{"compound": "chalcopyrite AgInTe2", "system": "+1.5% uniaxial strain along [110]", "method": "PBEsol+D3(BJ)", "atomic volume [Å³/atom]": 31.9, "expt.": "unstrained AgInTe2 (I-42d): volume = 33.02 Å³/atom (diffraction)"}
{"compound": "Ca4Pd4ZnHg", "space_group": "C2/m, monoclinic", "method": "GGA-PBEsol", "ΔH_f [eV/atom]": -0.67}
{"compound": "TaNbV3", "space_group": "Cm", "system": "at 12 GPa", "method": "HSE12s", "DOS within ~0.2 eV of E_F [states/eV per atom]": 0.945}
{"compound": "Cu2Au2SnPbO4", "space_group": "C2, monoclinic", "method": "HSE", "ΔH_f [eV/atom]": -0.58}
{"compound": "Pt2Co3", "space_group": "R-3m, rhombohedral", "method": "GGA-PBEsol", "wavenumber of the lowest-lying optical phonon at the Brillouin zone centre (negative if imaginary) [1/cm]": 58.99}
{"compound": "SrMgPdSnGe", "space_group": "C222_1, orthorhombic", "method": "optB86b-vdW", "atomic volume [Å³/atom]": 22.9}
{"compound": "RbBrF2", "space_group": "P6_3/mmc, hexagonal", "method": "LDA", "hole effective mass (harmonic mean over directions) [m_e]": 2.158, "C11 [GPa]": 29.01, "C12 [GPa]": 19.30, "C13 [GPa]": 19.59, "C33 [GPa]": 25.75}
{"compound": "Nb2AlC MAX phase", "method": "AM05", "ΔH_f [eV/atom]": -0.59}
{"compound": "BaPdP", "space_group": "P63/mmc", "method": "PET-OMAD-S (machine-learned potential)", "atomic volume [Å³/atom]": 23.6}
{"compound": "Fe3Co4Ge", "space_group": "P4/mmm", "system": "at 2 GPa", "method": "r²SCAN", "atomic volume [Å³/atom]": 11.4}
{"compound": "In6NP4As", "space_group": "R3, rhombohedral", "method": "r2SCAN+rVV10", "atomic volume [Å³/atom]": 23.8}
{"compound": "Hf2Ti2O", "space_group": "P4/mmm, tetragonal", "method": "PBEsol+DMFT", "max. long-lived d moment (PM state) [Bohr magnetons]": 0.143, "max. instantaneous d moment [Bohr magnetons]": 1.601, "quasiparticle mass enhancement": 1.131}